According to HSE, ScCuZn2 [Fm-3m, no. 225] (remark: doubtful: it includes the strain energy of another functional's geometry) has a ΔE_f of -0.25 eV per atom.

According to DFT-LDA, rock-salt CaO [Fm-3m] (+3% uniaxial strain along [110]) has a calculated minimum vertical band gap of 3.711 eV. In the lab, unstrained CaO (NaCl type, Fm-3m) shows a smallest direct gap of 6.88 eV (single crystal, 2 K, direct gap at X point).

At the HSE level, Ca3LaFe4C4 [I4mm] shows a ΔE_f of 0.34 eV per atom.

According to PET-OMat-S (machine-learned potential), BaAu2Sn2 [P21/m, no. 11] has a min. optical phonon freq. at Γ (imag. as negative) of 23.94 cm⁻¹.

According to r²SCAN+D3(BJ)-ATM, Bi3S3O2 [I4/mmm, no. 139] (uniaxially strained by -3% along [100]) has a strain energy per atom of 6.067 meV per atom and a tension-positive uniaxial stress of -3.134 GPa.

At the PET-MAD-S 1.6 (machine-learned potential) level, CsRbS [F-43m, no. 216] shows a Voigt–Reuss–Hill shear modulus of 6.14 GPa, an isotropic Young's modulus in the Voigt–Reuss–Hill (VRH) scheme of 16.36 GPa, a C11 of 28.84 GPa, a C12 of 9.90 GPa, a C44 of 4.56 GPa and a Voigt-Reuss-Hill Poisson ratio ν_VRH of 0.332.

According to r²SCAN+rVV10, MnCo2FeN [P4/mmm, no. 123] has a magnetization M of 1.88 μ_B/atom.

At the TASK level, CaHe2HfF6 [Fm-3m, no. 225] (remark: doubtful) shows a harmonic mean of the directional hole effective masses of 7.858 m_0.

According to optB88-vdW, AlAsSiSe [P3m1, no. 156] has a harmonic mean of the directional hole effective masses of 0.324 m_0, a Voigt–Reuss–Hill shear modulus of 20.26 GPa, an isotropic Young's modulus in the Voigt–Reuss–Hill (VRH) scheme of 50.55 GPa, a C11 of 114.1 GPa and a C12 of 25.08 GPa.

According to r²SCAN+D4, Ga2In3As3Sb2 [Imm2] has a calculated electronic band gap of 0.00 eV.

According to PET-OMat-S+D3(BJ) (machine-learned potential), YBr2Cl [P1, no. 1] has a ΔE_f of -2.33 eV per atom.

According to GGA-PBEsol, Ba2SeH2 [I4/mmm, no. 139] (under biaxial strain of +0.5% in the (100) plane) has a cell volume per atom of 23.3 Å^3/atom.

At the PET-MAD-S 1.6 (machine-learned potential) level, Li2WO4 [Fd-3m] shows a cell volume per atom of 10.7 Å^3/atom. When Li2WO4 (C2/c) is measured, the volume is 10.36 Å³/atom (diffraction).

According to PET-OMat-S (machine-learned potential), ScIn2N3 [Immm, no. 71] (remark: without LO-TO splitting) has a highest optical phonon frequency at Γ of 496 cm⁻¹.

At the HSE level, Cs2Sn2Cl5I [Amm2] (+2% biaxial strain in the (001) plane) shows a calculated minimum vertical band gap of 2.108 eV, a strain energy per atom of 4.172 meV per atom and an average in-plane stress (σ_xx + σ_yy)/2 (tensile > 0) of 0.824 GPa.

According to HSE, MgTiRhAl [F-43m, no. 216] (cell parameters taken from MgTiRhGa) has a calculated electronic band gap of 1.15 eV.

According to HSE06+BSE, high-pressure clinoenstatite (MgSiO3) [C2/c] (at 4 GPa) has a 589 nm refractive index with excitonic contributions included of 1.721. In the lab, MgSiO3 (clinoenstatite) at ambient pressure shows a refractive index of 1.66 (at 589 nm, single listed index).

At the DFT-LDA level, Li4NI [P4/nmm, no. 129] shows a min. optical phonon freq. at Γ (imag. as negative) of -249.6 cm⁻¹.

At the ωB97X level, Mg2Al2Te4Se [P-3m1, no. 164] (uniaxially strained by +0.5% along [1-100]) shows a calculated minimum vertical band gap of 6.086 eV.

According to r²SCAN+rVV10, CaClI [P3m1, no. 156] has a cell volume per atom of 33.4 Å^3/atom.

At the GGA-PBEsol level, GdYO2F2 [C2/m, no. 12] shows a mean Gd–neighbor distance (8 nearest neighbors) of 2.366 Å and a mean Y–neighbor distance (8 nearest neighbors) of 2.341 Å.

According to r²SCAN, Ba4SiGeS4Se4 [Pm, no. 6] (uniaxially strained by +1.5% along [010]) has a calculated electronic band gap of 2.60 eV.

According to GGA-PBEsol, Ca2AuZn3 [Cm, no. 8] has a min. optical phonon freq. at Γ (imag. as negative) of 76.57 cm⁻¹, an electron-phonon coupling constant λ of 0.411 and an electron MFP at 300 K of 5.795 nm.

According to HSE, Ca2SnSe3 [Immm, no. 71] has a calculated electronic band gap of 1.73 eV.

At the GGA-PBEsol level, LiFeBr4 [I-4, no. 82] shows a bulk modulus B of 6 GPa.

According to r²SCAN, GaN (gallium mononitride) (applied [11-20]–[1-100] shear of +2.25%) has a ⟨d_NN⟩ of 1.942 Å, a shortest Ga–neighbor distance in the first coordination shell of 1.942 Å and a largest Ga–ligand distance in the first coordination shell of 1.953 Å.

According to r²SCAN+D3(BJ), Y2HfN [Immm, no. 71] has a cell volume per atom of 21.8 Å^3/atom.

At the DFT-LDA level, gamma'-molybdenum monocarbide shows a cell volume per atom of 10.1 Å^3/atom.

At the vdW-DF3-opt2 level, AgNbO3 (silver metaniobate) [P4mm, no. 99] shows a cell volume per atom of 12.6 Å^3/atom. As measured, AgNbO3 (Pbcm) has a volume of 12.15 Å³/atom (292 K, diffraction).

At the HSE level, Ag2Pd2AuSn [P1, no. 1] shows a calculated electronic band gap of 0.00 eV.

At the rSCAN level, Zr3SiSe [Cmcm, no. 63] shows a calculated electronic band gap of 0.00 eV.

At the GGA-PBEsol level, KIrTe2 [P-3m1, no. 164] (remark: without LO-TO splitting) shows a highest optical phonon frequency at Γ of 185 cm⁻¹.